Calculated properties

[PBEsol+D3] CdCaSi2N4 (I-4, no. 82): theoretical band gap = 2.22 eV
[SCAN0] LaCaNaBr6 (P3, no. 143), (11-20) plane strained biaxially by -2.25%, remaining dimensions unchanged: theoretical band gap = 5.98 eV
[hybrid DFT (HSE06)] Ni2Al3 (Immm, no. 71), biaxially strained by +1% in the (100) plane (remark: doubtful: it relaxed to a cell whose proportions differ from the given one's by over 8%): theoretical band gap = 0.00 eV
[HSE12] CuNb (P4/mmm, no. 123): theoretical band gap = 0.00 eV
[hybrid DFT (HSE06)] AlIn2P2Sb (Cm, no. 8), in the unit cell of In2AlP2As: theoretical band gap = 1.18 eV
[hybrid DFT (HSE06)] ZnCdSSe (P6_3mc, no. 186), in the unit cell of MgZnSSe: theoretical band gap = 2.47 eV [experimental value: Cd0.5Zn0.5S0.5Se0.5 (wurtzite, P63mc): band gap = 2.45 eV (film, 300 K, optical transmission)]
[evGW@r²SCAN] BiIn2SbS6 (Pmn2_1, no. 31): theoretical band gap = 2.56 eV
[hybrid DFT (HSE06)] W-phase Zn2YMg: theoretical band gap = 0.00 eV
[DFT (PBEsol)] Sn4NiRu (R-3m, no. 166): theoretical band gap = 0.00 eV
[SCAN0] HfSnS4 (P3m1), +3% uniaxial strain along [1-100]: theoretical band gap = 2.82 eV
[DFT (PBEsol)] AgKRbAs (P2_1/m, no. 11): theoretical band gap = 1.17 eV
[DD-r²SCANH] Ca3STe2 (I4/mmm, no. 139), in the unit cell of Sr3STe2: theoretical band gap = 3.38 eV
[hybrid DFT (HSE06)] Ge3Si (P3m1): theoretical band gap = 0.59 eV
[HSE03+SOC] GaAgAu2 (I4/mmm, no. 139): theoretical band gap = 0.00 eV
[optB88-vdW] MoNb3S8 (R3m, no. 160): theoretical band gap = 0.00 eV
[hybrid DFT (HSE06)] ZrIn6 (Fm-3m): theoretical band gap = 0.00 eV